Simulation summary

PBEsol predicts that a (11-20) slab of rhombohedral IGZO (InGaZnO4) (R3m) (5.0 Å thick film) has a computed smallest direct gap of 1.100 eV. Experiment gives bulk InGaZnO4 (R-3m) a band gap of 3.27 eV (powder, optical gap).

HSE06@PBE gives vacancy-ordered double perovskite cesium tellurium iodide a computed smallest direct gap of 2.151 eV.

revPBE predicts that B1 aluminum nitride(001) (8.1 Å thick film) has a computed smallest direct gap of 3.448 eV. Measurements on AlN (F-43m) find a smallest direct gap of 5.93 eV (film, spectroscopic ellipsometry).

HSE06 predicts that rhombohedral Li2ClI(11-20) (R-3m) (6.0 Å thick film) has a computed smallest direct gap of 4.460 eV.

HSE06@PBE gives a (101) slab of tetragonal bismuth oxyselenide (Bi2O2Se) (I4/mmm) (11.1 Å thick film) a computed smallest direct gap of 2.250 eV.

HSE06 gives the (110) surface of TiSnS4 (Imma) (12.5 Å film) a computed smallest direct gap of 1.345 eV.

HSE06@PBE gives antifluorite lithium selenide(110) (8.5 Å thick film) a computed smallest direct gap of 3.983 eV.

PBE+D3(BJ) gives a sheet of Ga2TeSe (P63mc) (2 layers) a computed smallest direct gap of 0.956 eV. In experiments on GaTe0.5Se0.5 (alloy, monoclinic, C2/m), the band gap is 1.8 eV (nanostructure, photoluminescence).